First-principles data

[revTPSS] Sm2Ti2O5S2 in I4/mmm, #139: cell volume per atom = 15.3 Å3/atom; vs expt.: volume = 15.22 Å³/atom (diffraction)
[B3LYP] Y2C electride in R-3m: cell volume per atom = 23.5 Å3/atom; vs expt.: volume = 22.71 Å³/atom (diffraction)
[r2SCAN0] Tl4PbTe3 in I4/mcm, #140: cell volume per atom = 33.3 Å3/atom; vs expt.: volume = 31.96 Å³/atom (diffraction)
[revPBE] mullite-type Bi2Ga4O9: cell volume per atom = 14.0 Å3/atom; vs expt.: volume = 12.96 Å³/atom (diffraction)
[DFT-LDA] AlV4S8 in F-43m, #216: cell volume per atom = 16.1 Å3/atom
[PET-OMat (a learned potential that was trained on PBE), at its own relaxed structure and not DFT's] brucite (magnesium hydroxide): cell volume per atom = 8.4 Å3/atom; vs expt.: volume = 8.20 Å³/atom (diffraction)
[revPBE+D3] L12 ScPt3 in Pm-3m: cell volume per atom = 15.2 Å3/atom; vs expt.: volume = 15.50 Å³/atom (diffraction)
[MS2] scheelite strontium tungstate in I41/a, #88: cell volume per atom = 14.6 Å3/atom
[PBE0] Li2Pd3B in P4332, #212: cell volume per atom = 12.9 Å3/atom; vs expt.: volume = 12.83 Å³/atom (diffraction)
[BLYP] Ca4PrO(BO3)3 (praseodymium calcium oxyborate) in Cm, #8: cell volume per atom = 13.5 Å3/atom; vs expt.: volume = 13.05 Å³/atom (296 K, diffraction)
[HSEsol] Sc2Co in I4/mcm, #140: cell volume per atom = 18.9 Å3/atom; vs expt.: volume = 19.04 Å³/atom (diffraction)
[vdW-DF-cx] NaVSi2O6 in C2/c, #15: cell volume per atom = 10.7 Å3/atom; vs expt.: volume = 10.70 Å³/atom (diffraction)
[PET-OMat (a learned potential that was trained on PBE), at its own relaxed structure and not DFT's] CoB (cobalt monoboride) in Pnma, #62: cell volume per atom = 7.8 Å3/atom; vs expt.: volume = 7.86 Å³/atom (diffraction)
[vdW-DF-cx] YAuGe in P63mc, #186: cell volume per atom = 20.4 Å3/atom; vs expt.: volume = 20.52 Å³/atom (diffraction)
[GGA-PBE] OsO2 (osmium dioxide) in P42/mnm, #136: cell volume per atom = 10.9 Å3/atom; vs expt.: volume = 10.75 Å³/atom (diffraction)
[GGA-PBEsol] Ce8Sb2S15 in I41cd, #110: cell volume per atom = 22.9 Å3/atom; vs expt.: volume = 24.67 Å³/atom (293 K, diffraction)